Simulation summary

Formula & Symmetry & Functional & Volume [Å³ per atom] & measured \\
\hline
Hg2CdTe3 & #9 & r2SCANh & 35.1 & - \\
Zn2SbI & #122 & r2SCAN+rVV10 & 30.4 & - \\
RbInTe & #186 & r2SCAN+rVV10 & 40.3 & - \\
L10 CuAu & P4/mmm & r2SCAN+rVV10 & 14.3 & volume 14.39 Å³/atom (diffraction) \\